- tetragonal Mg2HfSnO6 in P4/mmm: MACE-MPA-0 (machine-learned potential) (remark: without LO-TO splitting) highest zone-center phonon frequency 849 cm⁻¹
- Ga2SbAs in P3m1, P3m1 order with 38% unlike pairs: PET-OMat-S+D3(BJ) (machine-learned potential) energy relative to the P3m1 order with 25% unlike pairs 0.602 meV/atom
- rock-salt MgS in Fm-3m: DFT-PBEsol (remark: without LO-TO splitting) highest zone-center phonon frequency 245 cm⁻¹ [experiment: highest zone-centre phonon 240 cm⁻¹ (infrared spectroscopy)]
- trigonal Nb2WCN2 in P3m1: RPBE density of states within about 0.2 eV of the Fermi level 0.188 states/eV per atom
- hexagonal WS2 in P63/mmc, +3.6% (0001) biaxial strain: GFN1-xTB (tight binding) volume 18.1 Å³ per atom [experiment: unstrained WS2 (P63/mmc): volume 17.68 Å³/atom (diffraction)]
- tetragonal Sr2HfMnO6 in P4/mmm, +2.4% (001) biaxial strain: DFT-PBEsol (remark: not the ground state) strain normal to the (001) plane -1.022 %
- fluorite CeO2: CHGNet 0.3.0 (machine-learned potential) volume 13.6 Å³ per atom [experiment: volume 13.20 Å³/atom (diffraction)]
- trigonal W4Se7Te in P3m1, -1.5% (0001) biaxial strain: GFN1-xTB (tight binding) volume 18.4 Å³ per atom
- tetragonal Cu2NiPbS4 in I-4, ε = +1.6% along [001], all other strain components zero: DFT (LDA) density of states within about 0.2 eV of the Fermi level 0.701 states/eV per atom
- La7Ni4B9 in C2/m: DFT-PBE formation energy -0.09 eV per atom
- rhombohedral Hf2Zr3C5 in R-3m, -0.5% (10-10) biaxial strain: PET-OMat-S (machine-learned potential) energy relative to the unstrained cell 0.943 meV/atom, mean in-plane stress, positive in tension -2.414 GPa
- sinoite (Si2N2O), -3% (010) biaxial strain: DFT-HSE06 calculated band gap 7.11 eV